DFT results

## tetragonal strontium ruthenium lead oxide Sr₂RuPbO₆ [I4/m]
r²SCAN results
net moment: 0.25 μB/atom

## Si6GeC5 [P31m], -1% biaxial strain in the (0001) plane
PBE results
mean electron mass: 0.35 m_e

## TaSbO5 [Amm2]
SCAN results
theoretical band gap: 1.88 eV

## Cd8S7Se [P3m1], +4.5% uniaxial strain along [1-100], other dimensions held
PBEsol+D3(BJ) results
energy relative to the unstrained cell: 13.37 meV/atom
uniaxial stress, positive in tension: 3.759 GPa

## rhombohedral gallium scandium oxide GaScO₃ [R32]
SevenNet-0 (machine-learned potential) results
bulk modulus: 190 GPa

## monoclinic silver phosphide AgP₂ [P2₁/c], -1% biaxial strain in the (001) plane
PBEsol results
hole mass (harmonic mean over directions): 0.293 m_e
energy relative to the unstrained cell: 1.426 meV/atom
mean in-plane stress, positive in tension: -1.240 GPa

## orthorhombic ordered Ga₀.₂₅Al₀.₇₅Sb [Pmm2], at 2 GPa
PBEsol results
remark: doubtful
density of states within about 0.2 eV of the Fermi level: 0.514 states/eV per atom

## TiZrN2 [P4/mmm], at 4 GPa
PBE results
lattice constant a: 3.134 Å
lattice constant c: 4.420 Å
density: 6.392 g/cm³
mean distance to the nearest neighbour: 2.210 Å
shortest distance from N to its first shell of neighbours: 2.210 Å
longest distance from N to its first shell of neighbours: 2.216 Å

## orthorhombic Na₂Ge₂Se₅ [Cmcm]
MACE-MPA-0 (machine-learned potential) results
volume: 28.9 Å³/atom
measured: volume 27.66 Å³/atom (diffraction)

## orthorhombic rubidium sulfide Rb₂S₃ [Cmc2₁]
PBE results
mean electron mass: 0.61 m_e

## orthorhombic zinc chromium telluride ZnCrTe₂ [Pmmm]
MACE-MPA-0 (machine-learned potential) results
remark: not the ground state
volume: 23.9 Å³/atom

## 3C-SiC [F-43m]
GW (G₀W₀@PBE) results
theoretical smallest direct gap: 5.622 eV
measured: smallest direct gap 6.0 eV (cubic, 300 K)

## wurtzite MgTe
PBEsol results
static permittivity: 7.9
measured: static permittivity 6.1 (β, wurtzite)

## trigonal ordered Sn₀.₂₅Ge₀.₃₇₅Si₀.₃₇₅ [P3m1]
SevenNet-l3i5 (machine-learned potential) results
shear modulus (Hill average): 25.08 GPa
Young's modulus (Hill average): 65.78 GPa
elastic constant C11: 93.45 GPa
elastic constant C12: 42.19 GPa
elastic constant C13: 37.83 GPa
elastic constant C33: 100.4 GPa

## In3GaN4 [P3m1], +2% biaxial strain in the (0001) plane
CHGNet 0.3.0 (machine-learned potential) results
energy relative to the unstrained cell: 5.889 meV/atom
mean in-plane stress, positive in tension: 3.073 GPa

## BiScO3 [R3m], at 5 GPa
PBE results
remark: doubtful: it includes the strain energy of another functional's geometry
enthalpy relative to the R3c structure: 57.16 meV/atom